Computed values

Sn3SiO8 (C2/m) | PBEsol | calculated lowest direct bandgap: 1.271 eV
Ga2N3Y (#164) | HSE06 | calculated lowest direct bandgap: 2.516 eV
Bi2S3, sheet | LDA (VWN) | calculated lowest direct bandgap: 1.391 eV
rosiaite-type O6PbSb2 | HSE06@PBE | calculated lowest direct bandgap: 3.530 eV
Ge2SbScSe5 (#156) | GW (G0W0@PBE) | calculated lowest direct bandgap: 0.922 eV
O6PbSn2Sr (#123) | B3LYP | calculated lowest direct bandgap: 3.738 eV
gamma-NOTa, (001) in-plane biaxial strain of -0.8% | PBEsol | calculated lowest direct bandgap: 2.448 eV [experiment: unstrained NOTa (C2/m): smallest direct gap 2.59 eV (powder, optical)]
CdO3Sn (#12) | HSE06@PBE | calculated lowest direct bandgap: 2.257 eV [experiment: CdO3Sn (Pnma): band gap 3.0 eV (powder)]
GeSi7 (P-43m), -1% uniaxial strain along [111] | HSE06@PBE | calculated lowest direct bandgap: 0.877 eV
AlNbO6Sr2 (#123) | WC | calculated lowest direct bandgap: 1.065 eV
AlO3Y (#156) | PBE | calculated lowest direct bandgap: 3.148 eV
Cd6SSe2Te3 (#156) | B3LYP | calculated lowest direct bandgap: 1.196 eV